{"compound": "orthorhombic barium dihydride", "system": "-2.4% strain applied along the [100] axis", "method": "optB88-vdW", "average volume per atom [Å³ per atom]": 18.2, "experimental value": "unstrained BaH2 (Pnma): volume = 18.54 Å³/atom (diffraction)"}